## Cs2Te3 in Cmc21
HSE06@PBE results
theoretical band gap: 1.09 eV

## B₃NP₂ in P3m1, under uniaxial strain of +0.75% in the [112̄0] direction
DFT (PBE) results
lattice constant a: 3.016 Å
cell parameter along the c axis: 15.02 Å
mass per unit volume: 3.026 g/cm^3
mean NN distance: 1.776 Å
shortest P–neighbor distance in the first coordination shell: 1.880 Å
maximum first-shell P–neighbour separation r_max: 1.976 Å

## HfSi₃O₈ in Immm
DFT (PBE) results
theoretical band gap: 3.61 eV

## SrSc2NbO6 in R32, at 4.5 GPa
r2SCAN+SOC results
total DOS at the Fermi energy: 0.583 states/eV per atom

## MoW₃S₈ in P6̄m2, [11̄00]–[0001] shear strain: +0.75%
GFN1-xTB (tight binding) results
electron band mass: 0.89 m_0

## ZnMgO₂ in P3m1
DFT (PBEsol) results
mass per unit volume: 4.259 g/cm^3
mean NN distance: 1.973 Å
lattice constant a: 3.265 Å
cell parameter along the c axis: 15.42 Å
average distance from the Mg site to its 4 nearest neighbors: 1.972 Å

## MoHfS₂Te₂ in P3m1, (0001) plane strained biaxially by -1.6%
SCAN results
DOS within ~0.2 eV of E_F: 0.375 states/eV per atom

## WP₂ in Cmc2₁
DFT (PBE) results
DOS within ~0.2 eV of E_F: 0.187 states/eV per atom

## Ga₄As₃P in Cm
GW (G₀W₀@PBE) results
theoretical band gap: 1.49 eV
expt.: Ga4As3P (alloy, F-43m): band gap 1.72 eV (film, photoluminescence)

## In₂AsP in P4̄m2
PET-OMAD-S (machine-learned potential) results
lowest zone-center optical phonon frequency (negative if imaginary): 58.38 cm⁻¹

## TiSiO₄ in Pmc2₁
DFT (PBE) results
remark: doubtful
cell parameter along the c axis: 5.337 Å
average distance from the Ti site to its 4 nearest neighbors: 1.814 Å

## Ti₂SnPb₃O₉ in Cm
DFT (PBE) results
electron band mass: 1.30 m_0